Calculated properties

## MgIr3 (P63/mmc, no. 194)
DFT (PBE) results
E_f: -0.05 eV atom⁻¹

## CdThSnBr8 (I-4, no. 82)
optB86b-vdW results
magnetic moment per atom: 0.00 Bohr magnetons per atom

## YIr (P63/mmc, no. 194)
DFT (PBE) results
volume per atom: 23.1 Å³/atom
measured: YIr (Pm-3m): volume 19.65 Å³/atom (diffraction)

## CuMnTeO6 (Pnn2, no. 34)
r2SCAN+U results
maximum magnetic moment on an individual atom: 2.66 Bohr magnetons
volume magnetization μ0M: 0.24 T
energy by which FM order is favored over the best competing order: -41 meV per magnetic atom